First-principles data

Q: What does DFT (PBEsol) give for silver indium disulfide (P3m1) (remark: doubtful)?
A: The mean Fermi speed is 2.339 10⁵ m/s.

Q: What does DFT (PBE) give for As2SrZr (R-3m)?
A: The N(E) within ~0.2 eV of EF is 0.157 states/eV per atom and the mean Fermi speed is 5.588 10⁵ m/s.

Q: What does AM05 give for CoS2Sb6 (P-62m)?
A: The N(EF) is 0.750 states/eV per atom.

Q: What does DFT-LDA give for spinel FeNi2S4?
A: The N(E) within ~0.4 eV of EF is 0.517 states/eV per atom.

Q: What does revTPSS give for CuAlTe2 (R3m)?
A: The N(E) within ~0.2 eV of EF is 0.078 states/eV per atom.

Task: estimate the DFT (PBEsol) result for Ge2SiTa (P-4m2).
Answer: V/N 23.0 Å^3/atom

Task: estimate the DFT (PBE) result for GaInO6Sc2 (P-3m1).
Answer: bulk elastic modulus 153 GPa

Task: estimate the DFT (r2SCAN) result for S5Se3Ti4 (P3m1) (P3m1 configuration, 25% heteroatomic pairs).
Answer: N(E) within ~0.4 eV of EF 0.281 states/eV per atom

Task: estimate the PBE+U result for Fe2Mn2O9Sb2 (P21/c).
Answer: V/N 14.2 Å^3/atom

Q: What does DFT (PBEsol) give for barium nitridoborate (P212121) (biaxially strained by +1.6% in the (001) plane) (remark: doubtful)?
A: The directionally averaged hole effective mass (harmonic mean) is 4.549 m₀ and the strain energy per atom is 2.618 meV atom⁻¹.

Task: estimate the PET-OMAD-S (machine-learned potential) result for rock-salt YP (Fm-3m).
Answer: V/N 22.0 Å^3/atom
Measurements on it find a volume of 22.57 Å³/atom (diffraction).

Q: What does SevenNet-l3i5 (machine-learned potential) give for 3R-copper indium oxide (biaxially strained by +1.6% in the (11-20) plane)?
A: The strain energy per atom is 5.320 meV atom⁻¹ and the mean in-plane stress σ∥ (positive = tensile) is 3.712 GPa.

Q: What does DFT (PBEsol) give for O8Si3Sn (P3) (biaxially strained by +3% in the (0001) plane)?
A: The V/N is 18.5 Å^3/atom.

Q: What does DFT-LDA give for C3NTi4 (Pm-3m) (at the lattice parameters of Hf4C3N)?
A: The calculated E_gap is 0.00 eV.

Task: estimate the BLYP+D3 result for Mg2S3SeZn2 (P3m1) (biaxially strained by +2.4% in the (10-10) plane).
Answer: calculated E_gap 1.84 eV

Task: estimate the DFT (r2SCAN) result for Ba2NbO6Sc (Pmm2).
Answer: electron effective mass 0.86 m₀

Task: estimate the PET-MAD-S 1.6+D3(BJ) (machine-learned potential) result for aluminium trichloride (C2/m) (+2.4% biaxial strain parallel to (001), zero out-of-plane strain).
Answer: strain energy per atom 8.054 meV atom⁻¹ and mean in-plane stress σ∥ (positive = tensile) 2.336 GPa

Task: estimate the DFT (PBEsol) result for cubic K2SnBr6 (Fm-3m).
Answer: ΔHf -1.32 eV/atom
Measurements on K2SnBr6 (P21/c) find a formation enthalpy of -1.398 eV per atom (at 298 K, by solution calorimetry).

Q: What does PBEsol+U give for manganese metagermanate (R3c) (remark: not the ground state)?
A: The net spin moment is 1.00 μB per atom.

Task: estimate the AM05 result for CHfMoN (R3m).
Answer: ΔHf -0.83 eV/atom

Task: estimate the DFT (r2SCAN) result for Co2NiSi6 (Cmmm) (remark: doubtful: it includes the strain energy of another functional's geometry).
Answer: relative energy E_rel (reference: I4/mmm ordering) -3.250 meV atom⁻¹

Task: estimate the revPBE result for Ba2O9SrTi3 (P4mm) (biaxially strained by -0.8% in the (001) plane).
Answer: V/N 13.4 Å^3/atom

Q: What does DFT-LDA give for 33R-carborundum (-3% axial strain along [1-100] at fixed cross-section)?
A: The directionally averaged hole effective mass (harmonic mean) is 0.678 m₀, the strain energy per atom is 15.22 meV atom⁻¹ and the uniaxial stress (tension positive) is -16.11 GPa.
In experiments on unstrained SiC (phase not stated), the hole mass is 1 m_e.

Q: What does PBE+D3 give for AsBiGaIn (P3m1)?
A: The ΔHf is -0.11 eV/atom.

Task: estimate the optB88-vdW result for Bi3Sb3Se2Te4 (P3m1) (remark: doubtful: it includes the strain energy of another functional's geometry).
Answer: ΔHf -0.16 eV/atom

Task: estimate the DFT (PBEsol) result for TaTiN2 (Amm2).
Answer: net spin moment 0.01 μB per atom

Q: What does DFT (PBEsol) give for Mo3N7W4 (P-6m2) (biaxially strained by -2.4% in the (11-20) plane)?
A: The N(E) within ~0.4 eV of EF is 0.517 states/eV per atom, the strain energy per atom is 30.61 meV atom⁻¹ and the mean in-plane stress σ∥ (positive = tensile) is -20.67 GPa.

Task: estimate the MACE-MPA-0+D3(BJ) (machine-learned potential) result for Se5Te3W4 (Cm) (uniaxial [001] strain of +1.5%).
Answer: strain energy per atom 2.233 meV atom⁻¹ and uniaxial stress (tension positive) 2.156 GPa

Q: What does DFT (PBE) give for GaInN3Sc (P3m1) (remark: without LO-TO splitting)?
A: The highest phonon wavenumber at q = 0 (without LO–TO splitting) is 599 cm^-1.

Task: estimate the EAM (force field) result for tantalum trialuminide (Imm2) (remark: doubtful: it relaxed to a cell whose proportions differ from the given one's by over 8%).
Answer: V/N 17.5 Å^3/atom
When TaAl3 (I4/mmm) is measured, the volume is 15.75 Å³/atom (293 K, diffraction).

Task: estimate the PET-OMat-S (machine-learned potential) result for w-BN (P63mc) (+0.8% biaxial strain in the (10-10) plane).
Answer: V/N 6.1 Å^3/atom
Experiment gives unstrained BN (F-43m) a volume of 5.91 Å³/atom (diffraction).

Q: What does HSE06@PBE give for a free-standing 2D crystal of gallium monosulfide?
A: The calculated E_gap is 3.27 eV.